tetragonal HfAu [P4/nmm] by LDA => formation energy -0.59 eV/atom
LiNbO3-type lithium tantalate by HSE06+D3 => Debye temperature 549 K; vs observed: Debye temperature 452 K (diffraction, tantalum-rich crystal, X-ray Debye-Waller factor)
orthorhombic osmium sesquisilicide (Os₂Si₃) [Pbcn] by LDA => formation energy -0.50 eV/atom; vs observed: formation enthalpy -49.5 kcal/mol, or -0.429 eV/atom (298 K)
B1 gadolinium nitride by PBE0 => volume 15.4 Å³/atom; vs observed: volume 15.62 Å³/atom (diffraction)